Computed values

* In6S7 in P2_1/m, monoclinic: HSE computed electronic band gap 0.8 eV [experimental value: band gap 0.75 eV (intrinsic dark conductivity)]
* ZnIn3As3Te in R3m, (11-20) surface: r²SCAN+rVV10 E_surf 0.6 J/m^2
* ZnInNS in Pmn21: HSE computed electronic band gap 1.5 eV
* Mg3BiSb5 in I212121: r²SCAN+rVV10 ΔEf -0.2 eV atom⁻¹
* Ir2Cu3 in R-3m, rhombohedral, start: r²SCAN: G0W0@r²SCAN G0W0 electron lifetime at 2 eV 6.0 fs, G0W0 electron inelastic scattering length at 2 eV 5.5 nm, τh at 2 eV (G₀W₀) 7.5 fs, G0W0 hole inelastic mean free path at 2 eV 1.6 nm, G0W0 electron inelastic scattering length at 5 eV 2.1 nm
* Bi3FeO6 in Cmc2_1, orthorhombic: r²SCAN+U mean atomic volume 15 Å³/atom
* LiBaInTe2 in R3m, rhombohedral: r²SCAN net magnetization 0.0 μB/atom
* Hg2GeSe4 in Fddd, orthorhombic: r²SCAN+rVV10 net magnetization 0.0 μB/atom
* MgNiO2 in R-3m, temperature: 300: r²SCAN+U relative weight of four-phonon processes in the scattering of heat-conducting phonons at 300 K (r2SCAN+U Boltzmann transport) 6.0 %, r2SCAN+U BTE phonon MFP at 50% thermal conductivity accumulation at 300 K 46.9 nm, enhancement of lattice thermal conductivity by isotopic purification at 300 K (r2SCAN+U) 6.1 %
* Sc2NbVIr4Sb4 in I-4, tetragonal: r²SCAN ΔEf -0.9 eV atom⁻¹
* A15 Mo3Ge in Pm-3n, (211) surface: r²SCAN vacuum work function 4.2 eV
* Ca2ZnAs2 in Pm, monoclinic: HSE computed electronic band gap 0.7 eV